Ti2N (I41/amd): calculated and measured properties

### Volume
| source | value | notes |
|---|---|---|
| DFT (LDA) | 12.05 Å³/atom | calculated |
| PET-OMat-S (machine-learned potential) | 12.77 Å³/atom | calculated |
| lab | 12.58 Å³/atom | diffraction |

### Lattice constant a
| source | value | notes |
|---|---|---|
| DFT (LDA) | 4.076 Å | calculated |
| lab | 4.144 Å | δ' |
| lab | 4.14 Å | α, tetragonal |
| lab | 4.198 Å | delta', ThSi2 type, 298 K, composition about 38 at.% N |

### Lattice constant c
| source | value | notes |
|---|---|---|
| DFT (LDA) | 8.704 Å | calculated |
| lab | 8.786 Å | powder neutron diffraction |